{"compound": "Li₂PdGa", "space_group": "F4̄3m, No. 216", "method": "DFT (r2SCAN)", "pressure coefficient of the highest-frequency mode [cm-1/GPa]": 6.6, "Grueneisen coefficient of the highest-lying vibrational mode": 1.17, "γ_min for phonon modes with ω ≥ 50 cm-1": 1.17, "incompressibility [GPa]": 75}
{"compound": "CaCrF5", "space_group": "C2/c", "method": "r²SCAN+U", "pressure coefficient of the highest-frequency mode [cm-1/GPa]": 9.5, "Grueneisen coefficient of the highest-lying vibrational mode": 1.22, "γ_min for phonon modes with ω ≥ 50 cm-1": -14.7, "incompressibility [GPa]": 81}
{"compound": "lithium niobate-type MgTiO₃", "method": "DFT (r2SCAN)", "pressure coefficient of the highest-frequency mode [cm-1/GPa]": 3.5, "Grueneisen coefficient of the highest-lying vibrational mode": 0.76, "γ_min for phonon modes with ω ≥ 50 cm-1": 0.45, "incompressibility [GPa]": 175, "measured": "MgTiO3 (R-3): bulk modulus = 161 GPa (single crystal, high-pressure single-crystal X-ray diffraction)"}
{"compound": "La2MoO6", "space_group": "I41/acd", "method": "DFT (r2SCAN)", "pressure coefficient of the highest-frequency mode [cm-1/GPa]": 2.6, "Grueneisen coefficient of the highest-lying vibrational mode": 0.30, "γ_min for phonon modes with ω ≥ 50 cm-1": -0.72, "incompressibility [GPa]": 104}